crystal  symmetry  case  theory  remark  result  observed
Y2Pt6P(0001) slab  R-3m, rhombohedral  d_slab = 11.3 Å  N12  doubtful: it includes the strain energy of another functional's geometry  surface formation energy 1.0 J/m^2  -
Ta4InC2P  P-6m2, hexagonal  -  r2SCAN  -  electronic density of states near the Fermi level (within about 0.4 eV) 0.357 states/eV per atom  -
GaIn2N3  Imm2  -  HSE06  -  V/N 14 Å^3/atom  -
MgSc3Ni2(110) slab  P4/mmm, tetragonal  d_slab = 4.4 Å  PBEsol+DMFT  -  maximum PM-phase persistent d-shell moment 0.033 μB; highest instantaneous on-site magnetic moment of the d electrons 1.010 μB; effective mass enhancement 1.035  -
Pd3Bi2S2  I2_13, cubic  neutral palladium vacancy, supercell size: 28 atoms  HSEsol  -  electronic density of states near the Fermi level (within about 0.4 eV) 0.233 states/eV per atom  -
TlFeF6  R-3, rhombohedral  neutral lithium interstitial defect, supercell size: 32 atoms  HSE06  -  theoretical largest gap near E_F 3.659 eV; theoretical energy gap between occupied and unoccupied states 0.000 eV; net spin magnetic moment per cell 19 μB; maximum site-projected spin moment 4.285 μB  -
tetragonal copper cadmium germanium selenide  -  nitrogen at the selenium position, 1-in-16 replacement  HSE06  -  theoretical largest gap near E_F 0.901 eV; theoretical energy gap between occupied and unoccupied states 0.000 eV  undoped Cu2CdGeSe4 (stannite, I-42m): band gap = 1.29 eV (300 K, indirect)
Ni3AgSn2Sb  Cm, monoclinic  -  MACE-MPA-0 (machine-learned potential)  -  incompressibility 88 GPa  -
CaRh2  Fd-3m, cubic  cadmium at the calcium position, 1-in-8 replacement  PBEsol  doubtful  ΔE_sub 1.1 eV  -
ScRuGa  P-62m, hexagonal  neutral gallium vacancy (next to 3 Ru and 6 Sc), supercell size: 27 atoms  LDA  -  electronic density of states near the Fermi level (within about 0.4 eV) 0.579 states/eV per atom  -
BaSrCdAs2  Cmc21  (100) surface, 4.5 Å film  TM  -  EA 1.6 eV  -
V2AgGa  P21/m  -  r2SCAN  -  electronic density of states near the Fermi level (within about 0.4 eV) 0.688 states/eV per atom; Voigt–Reuss–Hill shear modulus 56.79 GPa; isotropic Young's modulus in the Voigt–Reuss–Hill (VRH) scheme 150.1 GPa; Poisson's ratio from the Hill-averaged bulk and shear moduli 0.322; longitudinal sound speed in the polycrystalline material 5.240 km s⁻¹; transverse acoustic velocity v_T in polycrystalline form 2.687 km s⁻¹  -
PbCd2SeTe2(010) slab  Cm, monoclinic  d_slab = 6.8 Å  r2SCAN  -  surface formation energy 0.2 J/m^2  -
Rb2Be8AsP5  P2/m  -  PBEsol  -  ρ_calc 3.022 g/cm3; average nearest-neighbor distance ⟨d_NN⟩ 2.287 Å; lattice parameter along the a axis 6.378 Å; unit-cell parameter b 3.683 Å; lattice parameter c 11.26 Å; lattice angle β of the conventional cell 100.9 degrees  -
RbK2Cu3As2  R-3m, rhombohedral  neutral rubidium vacancy, supercell size: 32 atoms  r2SCAN+rVV10  -  theoretical largest gap near E_F 1.330 eV; theoretical energy gap between occupied and unoccupied states 0.000 eV  -
Cd2Al3InO8  R-3m, rhombohedral  -  PBEsol  -  direction-averaged hole mass m_h (harmonic mean) 1.753 m0; Voigt–Reuss–Hill shear modulus 66.34 GPa; isotropic Young's modulus in the Voigt–Reuss–Hill (VRH) scheme 175.8 GPa; highest phonon frequency at q = 0 for the cell used in the calculation 696.7 cm⁻¹; mixing enthalpy with respect to Fd-3m CdIn2O4 and Fd-3m CdAl2O4 18.11 meV atom⁻¹; Poisson's ratio from the Hill-averaged bulk and shear moduli 0.325  -
Pd2Si  Fm-3m  (110) surface, 12.0 Å film  HISS  -  workfunction 4.9 eV  Pd2Si (P-62m): work function = 5.1 eV (approximate mid-value of reported values)
HfZr2N(100) slab  Cmc2_1, orthorhombic  d_slab = 4.8 Å  rev-vdW-DF2  -  electronic density of states near the Fermi level (within about 0.2 eV) 1.006 states/eV per atom  -
AuAg8  -  (110)-oriented film, around 12 Å thick, {100} surface in the parent cubic setting  r2SCAN  -  electronic density of states near the Fermi level (within about 0.2 eV) 0.286 states/eV per atom  -
Al2O3  Pbcn  P substituting for Al, 1 in 16  PBEsol  -  ΔE_sub 5.9 eV  -
Te2As2S  -  freestanding sheet  PBEsol  doubtful: the k-points may have missed a band edge, or a crossing of bands  E_vac − E_VBM 5.3 eV  -
CoAgAl5  Cm, monoclinic  -  r2SCAN  -  magnetization M 0.1 μ_B/atom  -
La8Ge3Se5  R-3m  S substituting for Se (site 1 of 3), 1 in 10  LDA  doubtful: it includes the strain energy of another functional's geometry  ΔE_sub -0.5 eV  -
Fe3Si  Fm-3m  -  LDA (VWN)  -  electronic density of states near the Fermi level (within about 0.4 eV) 1.004 states/eV per atom; near-E_F spin polarization 25.23 %; maximum site-projected spin moment 2.403 μB  ordered moment = 1.2 μB (for Fe)